{"formula": "PdPtAuCu2", "sg": "Cm, No. 8", "case": "external pressure of 10 GPa", "xc": "PET-OMat-S (machine-learned potential)", "remark": "without LO-TO splitting", "highest phonon wavenumber at q = 0 (without LO–TO splitting) [cm⁻¹]": 224}
{"formula": "W3V", "sg": "P4/mmm", "xc": "LDA", "remark": "without LO-TO splitting", "highest phonon wavenumber at q = 0 (without LO–TO splitting) [cm⁻¹]": 297}
{"formula": "zirconium disulfide", "sg": "R-3m, No. 166", "observed": "ZrS2 (P-3m1): highest zone-centre phonon = 335 cm⁻¹ (Raman at room temperature)", "xc": "r2SCAN+rVV10", "remark": "without LO-TO splitting", "highest phonon wavenumber at q = 0 (without LO–TO splitting) [cm⁻¹]": 325}
{"formula": "Sc4PSe3", "sg": "Pm-3m, No. 221", "xc": "PBEsol", "remark": "without LO-TO splitting", "highest phonon wavenumber at q = 0 (without LO–TO splitting) [cm⁻¹]": 294}
{"formula": "Cu2GaSi", "sg": "P4/mmm, No. 123", "xc": "PET-OMat-S (machine-learned potential)", "remark": "without LO-TO splitting", "highest phonon wavenumber at q = 0 (without LO–TO splitting) [cm⁻¹]": 246}
{"formula": "KAlSbH", "sg": "R3m, No. 160", "case": "under biaxial strain of +2% in the (0001) plane, other dimensions fixed", "xc": "r2SCAN", "remark": "without LO-TO splitting", "highest phonon wavenumber at q = 0 (without LO–TO splitting) [cm⁻¹]": 1602}
{"formula": "B4AlSb3As2", "sg": "Imm2, No. 44", "xc": "r2SCAN", "remark": "without LO-TO splitting", "highest phonon wavenumber at q = 0 (without LO–TO splitting) [cm⁻¹]": 615}
{"formula": "InGa3Al3P7", "sg": "R3m, No. 160", "xc": "PET-OMAD-S (machine-learned potential)", "remark": "without LO-TO splitting", "highest phonon wavenumber at q = 0 (without LO–TO splitting) [cm⁻¹]": 454}
{"formula": "HfZrN2", "sg": "Pmma", "xc": "PET-OMAD-S (machine-learned potential)", "remark": "without LO-TO splitting", "highest phonon wavenumber at q = 0 (without LO–TO splitting) [cm⁻¹]": 637}
{"formula": "Hf2TiPt9", "sg": "P-3m1", "case": "-2.25% biaxial strain in the (0001) plane", "xc": "PET-OMAD-S (machine-learned potential)", "remark": "without LO-TO splitting", "highest phonon wavenumber at q = 0 (without LO–TO splitting) [cm⁻¹]": 203}
{"formula": "ScZrN2", "sg": "P4/mmm, No. 123", "case": "-0.5% [110] uniaxial strain", "xc": "HISS", "remark": "without LO-TO splitting", "highest phonon wavenumber at q = 0 (without LO–TO splitting) [cm⁻¹]": 551}
{"formula": "Al5As3Sb2", "sg": "R3m", "xc": "PET-MAD-S 1.6+D3(BJ) (machine-learned potential)", "remark": "without LO-TO splitting", "highest phonon wavenumber at q = 0 (without LO–TO splitting) [cm⁻¹]": 377}
{"formula": "CdBiS2Br", "sg": "C2/m", "xc": "r2SCAN+D4", "remark": "without LO-TO splitting", "highest phonon wavenumber at q = 0 (without LO–TO splitting) [cm⁻¹]": 307}
{"formula": "TiNbRu2", "sg": "P4/mmm, No. 123", "case": "strained +3.6% in shear between [100] and [001]", "xc": "r2SCAN", "remark": "without LO-TO splitting", "highest phonon wavenumber at q = 0 (without LO–TO splitting) [cm⁻¹]": 258}
{"formula": "Ge2Bi2O5", "sg": "P-3m1, No. 164", "xc": "rVV10", "remark": "without LO-TO splitting", "highest phonon wavenumber at q = 0 (without LO–TO splitting) [cm⁻¹]": 366}
{"formula": "CdHgZn2S4", "sg": "R3m, No. 160", "case": "-1.5% [11-20] uniaxial strain", "xc": "PBEsol", "remark": "without LO-TO splitting", "highest phonon wavenumber at q = 0 (without LO–TO splitting) [cm⁻¹]": 333}
{"formula": "CsScTe2", "sg": "R3m", "xc": "PET-OMat-S+D3(BJ) (machine-learned potential)", "remark": "without LO-TO splitting", "highest phonon wavenumber at q = 0 (without LO–TO splitting) [cm⁻¹]": 237}
{"formula": "Au2HgSiTe4", "sg": "I-42m, No. 121", "xc": "PBEsol+U", "remark": "without LO-TO splitting", "highest phonon wavenumber at q = 0 (without LO–TO splitting) [cm⁻¹]": 324}
{"formula": "SrTeF6", "sg": "C2/m, No. 12", "xc": "PBEsol", "remark": "without LO-TO splitting", "highest phonon wavenumber at q = 0 (without LO–TO splitting) [cm⁻¹]": 554}
{"formula": "HfNiCuIn", "sg": "F-43m, No. 216", "case": "under biaxial strain of -3% in the (001) plane, other dimensions fixed", "xc": "PBEsol", "remark": "without LO-TO splitting", "highest phonon wavenumber at q = 0 (without LO–TO splitting) [cm⁻¹]": 210}
{"formula": "In3Ir2Ag", "sg": "P4/mmm, No. 123", "case": "in the Cd3Ir2Ag lattice", "xc": "r2SCAN", "remark": "without LO-TO splitting", "highest phonon wavenumber at q = 0 (without LO–TO splitting) [cm⁻¹]": 184}
{"formula": "Hg2OTe", "sg": "I-42d, No. 122", "xc": "r2SCAN", "remark": "without LO-TO splitting", "highest phonon wavenumber at q = 0 (without LO–TO splitting) [cm⁻¹]": 346}
{"formula": "HgZn3SeTe3", "sg": "Pmm2, No. 25", "case": "strained +2.25% in shear between [100] and [010]", "xc": "HSE06", "remark": "without LO-TO splitting", "highest phonon wavenumber at q = 0 (without LO–TO splitting) [cm⁻¹]": 192}
{"formula": "MgSnPAs", "sg": "I212121, No. 24", "xc": "r2SCAN", "remark": "without LO-TO splitting", "highest phonon wavenumber at q = 0 (without LO–TO splitting) [cm⁻¹]": 338}